## MgAuIn (F-43m)
r2SCAN+rVV10 results
net spin moment: 0.00 μ_B/atom

## Sc3Si(120) slab (P4_2/n, no. 86)
DFT-r2SCAN results
work function Φ: 3.35 eV

## β-In2S3, Yb(In)
r2SCAN, against HSE06's band edges results
donor depth below E_c: 1.57 eV
acceptor transition level relative to the valence band maximum: 1.77 eV
deepest defect energy level (above the VBM or below the CBM, whichever is closer): 0.30 eV

## BiLa6S4 (Cmcm, no. 63), spin-restricted
r2SCAN+rVV10 results
ρ_calc: 6.24 g/cm³
energy of cohesion: 5.65 eV atom⁻¹
density of states at the Fermi energy: 0.801 per eV per atom

## orthorhombic Cu2GeSe3
r2SCAN+rVV10 results
elongation of the crystal's equilibrium form: 1.01
equilibrium crystal shape (ECS) flatness: 1.11
Wulff area fraction of the main facet family: 28 %
average surface energy γ_avg of the Wulff particle: 0.508 J m-2
energy of formation of a 5 nm nanocrystal: -0.195 eV atom⁻¹
ECS sphericity: 0.92

## AgSbBr4 (P2/c, no. 13)
G0W0 with spin-orbit coupling results
theoretical E_gap: 3.46 eV

## NiPr2BaO5 (Immm, no. 71)
r2SCAN+U+rVV10 results
volume: 15.0 Å^3/atom
observed: volume 14.85 Å³/atom (diffraction)

## Co3Mg2Si(0001) slab (R-3m, no. 166)
RPA, on RPBE's structures results
RPA adsorption energy of CO: -1.08 eV

## ZnPt2Sr3 (Pnma, no. 62), neutral V(Pt)
DFT-PBEsol results
change in total cell magnetization due to one vacancy: 0.00 Bohr magnetons

## RuHg7Ag16Si8O32 (P1, no. 1)
DFT-r2SCAN results
ρ_calc: 7.30 g/cm³
energy above the convex hull of competing phases: 111 meV per atom
energy of cohesion: 4.10 eV atom⁻¹
density of states at the Fermi energy: 0.05 per eV per atom

## Ir2Zr2Ca (I4/mmm, no. 139)
DFT-r2SCAN results
net spin moment: 0.00 μ_B/atom

## MoZnN2 (P6_3mc, no. 186)
DFT-HSE06 results
theoretical E_gap: 0.56 eV

## delafossite CuFeO2 (R-3m)
DFT-r2SCAN results
volume: 11.3 Å^3/atom
observed: volume 11.41 Å³/atom (diffraction)

## SnPbTe2 (P4/mmm, no. 123)
r2SCANh results
volume: 33.5 Å^3/atom

## Mg2Rh3Bi (P-3m1), (01-11) surface
DFT-r2SCAN results
work function Φ: 4.06 eV

## scheelite WSrO4(001) slab
DFT-r2SCAN results
energy of adsorption of H2O at a metal or metalloid ion site: -0.81 eV
energy of adsorption of NH3 at a metal or metalloid ion site: -0.74 eV
ΔΔE_ads(H2O − NH3) at a metal/metalloid ion site: -0.07 eV

## Bi2La2Ca (P4/mbm, no. 127)
DFT-r2SCAN results
shear modulus: 31 GPa
Young's modulus: 77 GPa

## AuKO (I4/mmm, no. 139)
DFT-r2SCAN results
theoretical direct gap E_g^dir: 2.08 eV

## Hf2CuKSe5 (Cmcm, no. 63)
DFT-r2SCAN results
formation energy per atom: -1.40 eV atom⁻¹

## Zn2In2O5 (R3m)
an optimally tuned hybrid with spin-orbit coupling results
theoretical E_gap: 2.99 eV
observed: Zn2In2O5 (phase not stated): band gap 2.8 eV (n-type conducting)

## Zr7Hf (Immm, no. 71)
DFT-r2SCAN results
volume: 23.1 Å^3/atom

## Hg2CdSe3 (Cc)
derived from HSE06, and from the study of doping limits (r2SCAN+rVV10, against HSE06's band edges) results
width of the Fermi-level window between the doping limits: 1.25 eV

## Hf3Lu4O12(10-2) slab (P-1, no. 2)
DFT-r2SCAN results
surface energy: 1.20 J m-2

## ZnMg2Se2S (Cmc2_1, no. 36)
r2SCAN+rVV10 results
hydrogenic donor binding energy: 59.2 meV
effective Bohr radius of a hydrogenic donor: 16.6 angstrom
static relative permittivity ε_r screening a point charge: 7.3

## Zr3Si2 (P4/mbm), (310) surface
DFT-r2SCAN results
surface energy: 2.14 J m-2

## ScSeS (P-1, no. 2)
r2SCAN+rVV10 results
volume: 21.1 Å^3/atom

## ZnLuKTe3(010) slab (Cmcm, no. 63)
r2SCAN+rVV10 results
ionization potential: 3.35 eV

## LaRu2B2 (Fddd), (101) surface
DFT-r2SCAN results
work function Φ: 3.50 eV

## ZnMgSi2As4 (I-4, no. 82)
the study of doping limits (r2SCAN, against HSE06's band edges) results
lowest Fermi level attainable by p-type doping, referenced to the VBM: 0.18 eV
E_C − E_F at the n-type doping limit: 0.34 eV

## Pt40Fe15Sc (P1, no. 1)
DFT-r2SCAN results
net spin moment: 1.13 μ_B/atom

## ErPd3Zn2 (P63/mmc), (10-12) surface
DFT-r2SCAN results
surface energy: 1.39 J m-2

## Zn2SiO4-III (Pnma)
DFT-HSE06 results
theoretical direct gap E_g^dir: 4.66 eV
ρ_calc: 4.20 g/cm³
energy above the convex hull of competing phases: 13 meV per atom
observed: Zn2SiO4 (willemite, R-3): band gap 5.4 eV, density 4 g/cm³ (specific gravity of mineral)